Simulation summary

According to DFT-PBEsol, Hg4SSe2Te in No. 38 (remark: without LO-TO splitting) has a top optical phonon of 233 cm-1.

According to Tersoff (force field), GeSi7 in No. 156 (under biaxial strain of -1.5% in the (10-10) plane) has an energy relative to the unstrained cell of 5.524 meV/atom and a mean in-plane stress, positive in tension of -2.945 GPa.

According to r2SCAN+D3(BJ), Ag2GaAl2 in No. 164 has a density of states within about 0.2 eV of the Fermi level of 0.325 states/eV per atom.

At the DFT-HSE06 level, CdNbCu4 in F-43m shows a lowest optical phonon at the zone centre (negative if imaginary) of 89.31 cm⁻¹.

At the HSE06+BSE level, cubic cesium hafnium bromide (initial space group: Fm-3m) shows a binding energy of the lowest direct exciton of 1.425 eV, an energy of the lowest bright exciton of 3.404 eV and a refractive index at 589 nm with excitons of 2.049.

At the MACE-MPA-0 (machine-learned potential) level, TiAgGa2 in No. 123 (lattice parameters set to ZrAgGa2 values) shows a lowest optical phonon at the zone centre (negative if imaginary) of 61.54 cm⁻¹.

At the DFT-PBEsol level, Ca2CdZn2Te5 in No. 119 shows a volume of 34.6 Å³/atom.

According to DFT-r2SCAN, In2Al2PSb3 in No. 156 has a density of 4.734 g/cm³, a mean distance to the nearest neighbour of 2.608 Å, a lattice constant a of 4.373 Å, a lattice constant c of 14.40 Å and a mean distance from the Al site to its 4 nearest neighbours of 2.640 Å.

In experiments on BN (hexagonal (layered), P63/mmc), the smallest direct gap is 6.42 eV (film, 300 K, photocurrent excitation spectroscopy). According to HLE17, BN in F-43m has a calculated smallest direct gap of 9.945 eV.

At the PET-OMAD-S (machine-learned potential) level, Cd3SbBr2Cl in No. 6 shows a lowest optical phonon at the zone centre (negative if imaginary) of 24.58 cm⁻¹.

At the DFT-PBEsol level, Cs2PuBr3Cl3 in No. 1 shows a density of 4.644 g/cm³, a mean distance to the nearest neighbour of 2.876 Å, a lattice constant a of 6.205 Å, a lattice constant b of 7.512 Å, a lattice constant c of 7.539 Å and a mean distance from Cl to its nearest neighbour of 2.564 Å.

At the MS-B86bl level, Sn2Si3C3 in Pm shows a volume of 15.2 Å³/atom.

At the r2SCAN+rVV10 level, CsCl-type HfNi shows a volume of 15.6 Å³/atom.

At the HSE12+SOC level, CaMgBi in No. 139 shows a calculated band gap of 0.00 eV.

When Ga2O3 (R-3c) is measured, the refractive index is 2.01 (film, 269 nm, at 633 nm, spectroscopic ellipsometry). When unstrained Ga2O3 (α, corundum, R-3c) is measured, the electronic permittivity is 3.69. At the r2SCAN+D3(BJ)-ATM level, α-gallium oxide in No. 167 (under biaxial strain of -3.6% in the (10-10) plane) shows a mean electronic relative permittivity of 3.936 and a long-wavelength refractive index (mean over directions) of 1.984.

At the mBEEF level, AgInAu2Sn2 in R3m shows a calculated band gap of 0.00 eV.

At the DFT-r2SCAN level, ZrTiB4 in No. 191 (1/1 superlattice) (remark: doubtful: two programs disagree under PBEsol) shows a phonon-limited resistivity at 300 K of 5.9 μΩ cm.

According to DFT-r2SCAN, Fr2CuCl5 in No. 123 has a density of states within about 0.2 eV of the Fermi level of 0.368 states/eV per atom, a spin polarisation near the Fermi level of 63.46 % and a largest spin moment on one atom of 0.533 μB.

At the DFT-r2SCAN level, MgTiZnGa in No. 47 shows a lattice constant a of 3.819 Å, a lattice constant b of 4.012 Å, a lattice constant c of 4.177 Å, a density of 5.379 g/cm³ and a mean distance to the nearest neighbour of 2.769 Å.

At the DFT-PBEsol level, Ca2GeS3 in P-3m1 shows a bulk modulus of 65 GPa.

According to DFT-r2SCAN, Ti4Fe in No. 87 has an energy of formation of -0.06 eV/atom.

In the lab, SiS2 (Ibam) shows a formation enthalpy of -250 kJ/mol, or -0.88 eV/atom (298 K, thermochemical tables). At the HSE06+D3(BJ) level, tetragonal SiS2 in I-42d (remark: doubtful: it includes the strain energy of another functional's geometry) shows an energy of formation of -0.83 eV/atom.

At the DFT-HSE06 level, GaAlNAs in No. 156 shows a lowest optical phonon at the zone centre (negative if imaginary) of 53.02 cm⁻¹.

At the rVV10 level, copper(I) dicyanamide in No. 63 shows a lowest optical phonon at the zone centre (negative if imaginary) of 10.35 cm⁻¹.